First-principles data

According to DFT (r2SCAN), YSc2N3 in P-3m1 (remark: doubtful) has a one-third of the trace of the high-frequency dielectric tensor of 10.18 and a zero-frequency electronic refractive index (directional average) of 3.191.
At the DFT (LDA) level, BaCdPF in No. 129 ((001) biaxial strain, ε = +3%) (remark: doubtful) shows a one-third of the trace of the high-frequency dielectric tensor of 7.944 and a zero-frequency electronic refractive index (directional average) of 2.819.
According to PBE+D3(BJ), wurtzite MgO ((10$\bar{1}$0) biaxial strain, ε = +2%) has a one-third of the trace of the high-frequency dielectric tensor of 3.035. As measured, unstrained MgO (rocksalt, Fm-3m) has an electronic permittivity of 2.95 (single crystal, 295 K, infrared reflectance).
At the DFT-PBEsol level, CaC$_2$ in No. 2 (initial structure: P$\bar{1}$, variant 1) shows a one-third of the trace of the high-frequency dielectric tensor of 4.179 and a zero-frequency electronic refractive index (directional average) of 2.044. In experiments on CaC2 (I4/mmm), the refractive index is 1.75.
According to DFT (r2SCAN), Ge3N4 in P31c has a one-third of the trace of the high-frequency dielectric tensor of 4.934.
According to DFT-PBE, Cd$_2$SSe in No. 156 ((0001) biaxial strain, ε = -1.2%) (remark: doubtful) has a one-third of the trace of the high-frequency dielectric tensor of 7.101 and a zero-frequency electronic refractive index (directional average) of 2.665. In experiments on Cd2SSe (alloy, P63mc), the refractive index is 2.35 (film, transmission).
At the DFT-PBEsol level, anatase (TiO$_2$) ((001) plane strained biaxially by +3%, remaining dimensions unchanged) shows a one-third of the trace of the high-frequency dielectric tensor of 6.820 and a zero-frequency electronic refractive index (directional average) of 2.612. Experimentally, unstrained TiO2 (anatase, I41/amd) has an electronic permittivity of 6.25 (single crystal, from square of refractive index) and a refractive index of 2.52.
According to DFT-PBE, B1 AgCl (using the NaCl cell parameters) has a one-third of the trace of the high-frequency dielectric tensor of 4.805, a zero-frequency electronic refractive index (directional average) of 2.192 and a linear birefringence (e-ray index minus o-ray index) of 0.000. In the lab, unstrained AgCl (Fm-3m) shows an electronic permittivity of 3.97. In the lab, unstrained AgCl (cubic, Fm-3m) shows a refractive index of 2.071 (293 K).
At the DFT-PBEsol level, cubic CdS in No. 216 (pressurized to 2 GPa) (remark: doubtful) shows a one-third of the trace of the high-frequency dielectric tensor of 6.475 and a zero-frequency electronic refractive index (directional average) of 2.545. Experimentally, CdS (hawleyite, F-43m) at ambient pressure has a refractive index of 2.5 (at 589 nm). Experimentally, CdS (zincblende, F-43m) at ambient pressure has an electronic permittivity of 5.27.
At the PBE+D3(BJ) level, ScAgI$_4$ in No. 10 (remark: doubtful) shows a one-third of the trace of the high-frequency dielectric tensor of 6.133 and a zero-frequency electronic refractive index (directional average) of 2.477.
According to DFT-PBEsol, rocksalt CsCl in No. 225 has a one-third of the trace of the high-frequency dielectric tensor of 2.500, a zero-frequency electronic refractive index (directional average) of 1.581 and a linear birefringence (e-ray index minus o-ray index) of 0.000. In experiments on it, the refractive index is 1.534 (B1, at 589 nm, high-temperature form). In experiments on CsCl (Pm-3m), the electronic permittivity is 2.62.
At the DFT-PBEsol level, GaAl$_3$Sb$_4$ in No. 8 (remark: doubtful) shows a one-third of the trace of the high-frequency dielectric tensor of 13.51 and a zero-frequency electronic refractive index (directional average) of 3.676.
At the DFT-PBEsol level, K$_2$AuAs in No. 63 ((001) biaxial strain, ε = -1%) (remark: doubtful) shows a one-third of the trace of the high-frequency dielectric tensor of 7.513 and a zero-frequency electronic refractive index (directional average) of 2.741.
At the DFT-PBEsol level, LiSbS$_2$ in No. 164 (remark: doubtful) shows a one-third of the trace of the high-frequency dielectric tensor of 11.84 and a zero-frequency electronic refractive index (directional average) of 3.441.
At the DFT-PBEsol level, CdSe in No. 216 (using the CdS cell parameters) (remark: doubtful) shows a one-third of the trace of the high-frequency dielectric tensor of 8.104 and a zero-frequency electronic refractive index (directional average) of 2.847. Measurements on unstrained CdSe (P63mc) find an electronic permittivity of 6.4. Measurements on unstrained CdSe (phase not stated) find a refractive index of 2.45 (wavelength region 1-8 um).
According to DFT-PBE, K2BiNbO6 in Fm-3m (on the lattice of K2TaNbO6) (remark: doubtful) has a one-third of the trace of the high-frequency dielectric tensor of 5.693 and a zero-frequency electronic refractive index (directional average) of 2.386.
According to DFT-PBE, Sc$_2$AlN$_3$ in No. 164 has a one-third of the trace of the high-frequency dielectric tensor of 9.284.
At the PBEsol+D3(BJ) level, KSrCO$_3$F in No. 187 shows a one-third of the trace of the high-frequency dielectric tensor of 2.329, a zero-frequency electronic refractive index (directional average) of 1.526 and a linear birefringence (e-ray index minus o-ray index) of -0.120. In the lab, KSrCO3F (P-6m2) shows a size of the birefringence of 0.1049 (at 1064 nm, refractive indices measured at five wavelengths).
At the DFT-PBE level, Rb2PtC2 in P-3m1 (on the lattice of K2PtC2) (remark: doubtful) shows a one-third of the trace of the high-frequency dielectric tensor of 7.258 and a zero-frequency electronic refractive index (directional average) of 2.694.
According to DFT-PBEsol, NbFeP in F-43m (remark: doubtful) has a one-third of the trace of the high-frequency dielectric tensor of 22.00 and a zero-frequency electronic refractive index (directional average) of 4.690.
At the DFT-PBE level, TiSiC$_2$ in No. 186 (+3% strain along the [0001] axis, no transverse cell relaxation) (remark: doubtful) shows a one-third of the trace of the high-frequency dielectric tensor of 13.04 and a zero-frequency electronic refractive index (directional average) of 3.612.
At the PW91 level, AlBN$_2$ in No. 156 ((0001) biaxial strain, ε = -2.4%) shows a one-third of the trace of the high-frequency dielectric tensor of 4.894.
At the DFT-PBE level, InAl3P2As2 in Pm (+0.8% biaxial strain in the (001) plane) (remark: doubtful) shows a one-third of the trace of the high-frequency dielectric tensor of 9.810 and a zero-frequency electronic refractive index (directional average) of 3.132.
At the DFT-PBE level, B1 AlN ((111) biaxial strain, ε = -1%) shows a one-third of the trace of the high-frequency dielectric tensor of 4.994, a zero-frequency electronic refractive index (directional average) of 2.235 and a linear birefringence (e-ray index minus o-ray index) of 0.016. Measurements on unstrained AlN (P63mc) find an electronic permittivity of 4.6 and a refractive index of 2.15 (at 413.3 nm).